r2SCAN run on Y6ScBN8 (P2/m, no. 10) finished: density ρ = 5.442 g cm⁻³, average nearest-neighbour interatomic distance = 2.282 Å, a-axis length = 5.997 Å, b-axis lattice constant = 3.282 Å, unit cell dimension c = 10.97 Å, conventional unit-cell parameter β = 97.86 °
r2SCAN run on Ba2TiSTe2Se (Immm, no. 71) finished: density ρ = 5.310 g cm⁻³, average nearest-neighbour interatomic distance = 2.832 Å, a-axis length = 4.848 Å, b-axis lattice constant = 5.088 Å, unit cell dimension c = 17.46 Å, average of the 6 shortest interatomic distances from the Ti site = 2.612 Å
r2SCAN run on rocksalt TaC (Fm-3m, no. 225), -0.8% uniaxial strain along [110] finished: density ρ = 14.49 g cm⁻³, average nearest-neighbour interatomic distance = 2.225 Å, minimum distance from Ta to its nearest neighbors = 2.225 Å, maximum first-shell bond length around tantalum = 2.233 Å, average transverse strain = 0.184 % [experiment: unstrained TaC (fcc, Fm-3m): density = 14.5 g/cm³]
PBEsol run on Ag2CoSnS4 (I-4, no. 82) finished: density ρ = 5.054 g cm⁻³, average nearest-neighbour interatomic distance = 2.306 Å, a-axis length = 5.621 Å, unit cell dimension c = 10.85 Å, average of the 4 shortest interatomic distances from the Co site = 2.200 Å
r2SCAN run on In2B2Al3P7 (R3m) finished: density ρ = 3.356 g cm⁻³, average nearest-neighbour interatomic distance = 2.232 Å, a-axis length = 3.779 Å, unit cell dimension c = 65.91 Å, average distance from the P site to the atoms in its nearest-neighbour shell = 2.317 Å
HSE06 run on Sc3AlSe3S3 (R3) finished: density ρ = 3.795 g cm⁻³, average nearest-neighbour interatomic distance = 2.540 Å, a-axis length = 6.505 Å, unit cell dimension c = 17.73 Å, average of the 6 shortest interatomic distances from the Al site = 2.521 Å
r2SCAN run on In3Al3N4As2 (P3m1, no. 156) finished: density ρ = 5.257 g cm⁻³, average nearest-neighbour interatomic distance = 2.106 Å, a-axis length = 3.314 Å, unit cell dimension c = 20.97 Å, average of the 4 shortest interatomic distances from the N site = 2.075 Å
PBEsol run on Pd6Mn5Fe (C2/m, no. 12) (remark: not the ground state) finished: density ρ = 9.434 g cm⁻³, average nearest-neighbour interatomic distance = 2.623 Å, a-axis length = 8.935 Å, b-axis lattice constant = 5.680 Å, unit cell dimension c = 7.805 Å, conventional unit-cell parameter β = 120.6 °
r2SCAN run on Ba2HfSnS6 (Pmn21) finished: density ρ = 4.915 g cm⁻³, average nearest-neighbour interatomic distance = 2.647 Å, a-axis length = 6.987 Å, b-axis lattice constant = 6.306 Å, unit cell dimension c = 11.72 Å, average of the 6 shortest interatomic distances from the Hf site = 2.552 Å
r2SCAN run on Cu4Al (P213, no. 198), +1% biaxial strain in the (110) plane finished: density ρ = 7.567 g cm⁻³, average nearest-neighbour interatomic distance = 2.452 Å, minimum distance from Al to its nearest neighbors = 2.359 Å, maximum first-shell bond length around aluminum = 2.677 Å, lattice strain Δd/d0 of the (110) planes = -0.911 %
r²SCAN+D3(BJ) run on WTiSSe3 (C2/m, no. 12) finished: density ρ = 6.724 g cm⁻³, average nearest-neighbour interatomic distance = 2.485 Å, a-axis length = 26.15 Å, b-axis lattice constant = 3.317 Å, unit cell dimension c = 5.838 Å, conventional unit-cell parameter β = 102.4 °
r²SCAN+D3(BJ) run on C4H6O4 (P21/c, no. 14) finished: density ρ = 1.535 g cm⁻³, average nearest-neighbour interatomic distance = 1.154 Å, a-axis length = 3.692 Å, b-axis lattice constant = 10.28 Å, unit cell dimension c = 6.836 Å, conventional unit-cell parameter β = 100.0 ° [experiment: a = 3.873, b = 11.875 Å (273 K, X-ray diffraction, on the paper's own axes)]
r2SCAN run on PbO (Pm-3m, no. 221) finished: density ρ = 11.51 g cm⁻³, average nearest-neighbour interatomic distance = 2.755 Å, a-axis length = 3.181 Å, average of the 8 shortest interatomic distances from the Pb site = 2.755 Å [experiment: PbO (phase not stated): density = 9.5 g/cm³ (given as specific gravity)]
PBEsol run on Mn3PtPdNi7 (Pmmm, no. 47) finished: density ρ = 10.40 g cm⁻³, average nearest-neighbour interatomic distance = 2.489 Å, a-axis length = 3.644 Å, b-axis lattice constant = 3.661 Å, unit cell dimension c = 10.49 Å, average of the 12 shortest interatomic distances from the Mn site = 2.548 Å
PBEsol run on UIrSb (F-43m, no. 216) finished: density ρ = 13.35 g cm⁻³, average nearest-neighbour interatomic distance = 2.815 Å, a-axis length = 6.500 Å, average of the 8 shortest interatomic distances from the Ir site = 2.815 Å
r2SCAN run on Ga4NAs2Sb (R3m, no. 160) finished: density ρ = 5.509 g cm⁻³, average nearest-neighbour interatomic distance = 2.294 Å, a-axis length = 3.906 Å, unit cell dimension c = 38.63 Å, average distance from the Ga site to the atoms in its nearest-neighbour shell = 2.404 Å
r2SCAN run on Mo4C3 (R-3m) finished: density ρ = 8.716 g cm⁻³, average nearest-neighbour interatomic distance = 2.115 Å, a-axis length = 3.096 Å, unit cell dimension c = 28.91 Å, average distance from the Mo site to the atoms in its nearest-neighbour shell = 2.154 Å
r2SCAN run on V5Ru (P4/mmm) finished: density ρ = 7.445 g cm⁻³, average nearest-neighbour interatomic distance = 2.577 Å, a-axis length = 2.973 Å, unit cell dimension c = 8.980 Å, average distance from the V site to the atoms in its nearest-neighbour shell = 2.671 Å
r2SCAN run on cubic Y2O3 (Ia-3, no. 206) finished: density ρ = 5.021 g cm⁻³, average nearest-neighbour interatomic distance = 2.251 Å, a-axis length = 10.61 Å, average of the 6 shortest interatomic distances from the Y site = 2.285 Å [experiment: density = 5.03 g/cm³ (cubic, theoretical density), a = 10.643 Å (298 K, diffraction)]
PBEsol run on CaSmPd2As2 (P-3m1, no. 164) finished: density ρ = 7.375 g cm⁻³, average nearest-neighbour interatomic distance = 2.676 Å, a-axis length = 4.246 Å, unit cell dimension c = 7.975 Å, average of the 12 shortest interatomic distances from the Sm site = 3.156 Å
r2SCAN run on YNi2Ge (P63/mmc, no. 194) finished: density ρ = 7.157 g cm⁻³, average nearest-neighbour interatomic distance = 2.505 Å, a-axis length = 4.060 Å, unit cell dimension c = 9.066 Å, average of the 6 shortest interatomic distances from the Ge site = 2.405 Å
r2SCAN run on Zn2CdSe3 (Cmc21) finished: density ρ = 5.387 g cm⁻³, average nearest-neighbour interatomic distance = 2.489 Å, a-axis length = 12.34 Å, b-axis lattice constant = 7.132 Å, unit cell dimension c = 6.727 Å, average of the 4 shortest interatomic distances from the Se site = 2.525 Å
PBEsol run on Er3Co2Zn (P4/mmm, no. 123) finished: density ρ = 10.26 g cm⁻³, average nearest-neighbour interatomic distance = 2.853 Å, a-axis length = 3.289 Å, unit cell dimension c = 10.25 Å, average distance from the Er site to the atoms in its nearest-neighbour shell = 3.041 Å
r2SCAN run on delafossite AgAlO2 (R-3m, no. 166) finished: density ρ = 6.298 g cm⁻³, average nearest-neighbour interatomic distance = 1.965 Å, a-axis length = 2.879 Å, unit cell dimension c = 18.38 Å, average of the 6 shortest interatomic distances from the Al site = 1.917 Å [experiment: a = 2.887, c = 18.316 Å (3-layer polytype, powder XRD)]
PBEsol run on YCuCoP2 (I-4m2, no. 119) finished: density ρ = 6.537 g cm⁻³, average nearest-neighbour interatomic distance = 2.400 Å, a-axis length = 3.813 Å, unit cell dimension c = 9.550 Å, average of the 16 shortest interatomic distances from the Y site = 2.996 Å
r2SCAN run on Ta3Co7MoAl (P3m1, no. 156) (remark: doubtful) finished: density ρ = 11.54 g cm⁻³, average nearest-neighbour interatomic distance = 2.476 Å, a-axis length = 4.778 Å, unit cell dimension c = 7.850 Å, average of the 6 shortest interatomic distances from the Mo site = 2.464 Å
r2SCAN run on WMoSe6 (P3m1, no. 156) finished: density ρ = 4.928 g cm⁻³, average nearest-neighbour interatomic distance = 2.291 Å, a-axis length = 6.988 Å, unit cell dimension c = 18.01 Å, average distance from the Se site to the atoms in its nearest-neighbour shell = 2.291 Å
r2SCAN run on ZrPtS4 (I41md) finished: density ρ = 5.523 g cm⁻³, average nearest-neighbour interatomic distance = 2.403 Å, a-axis length = 8.065 Å, unit cell dimension c = 7.665 Å, average of the 6 shortest interatomic distances from the Zr site = 2.527 Å
r2SCAN run on Ti5Ta (Amm2, no. 38) finished: density ρ = 6.643 g cm⁻³, average nearest-neighbour interatomic distance = 2.863 Å, a-axis length = 4.688 Å, b-axis lattice constant = 3.004 Å, unit cell dimension c = 14.92 Å, average of the 14 shortest interatomic distances from the Ta site = 3.061 Å
PBEsol run on Sc2Ag5 (I4/mmm, no. 139) finished: density ρ = 8.121 g cm⁻³, average nearest-neighbour interatomic distance = 2.849 Å, a-axis length = 3.478 Å, unit cell dimension c = 21.27 Å, average of the 12 shortest interatomic distances from the Sc site = 3.114 Å
HSE06+D3 run on BiSbTe3 (R3m, no. 160) finished: density ρ = 7.120 g cm⁻³, average nearest-neighbour interatomic distance = 3.043 Å, a-axis length = 4.320 Å, unit cell dimension c = 30.89 Å, average of the 6 shortest interatomic distances from the Sb site = 3.074 Å
r2SCAN run on LaRu4Sb12 (Im-3), +1.5% uniaxial strain along [001] finished: density ρ = 8.107 g cm⁻³, average nearest-neighbour interatomic distance = 2.683 Å, minimum distance from La to its nearest neighbors = 3.498 Å, maximum first-shell bond length around lanthanum = 3.561 Å, average transverse strain = -0.287 %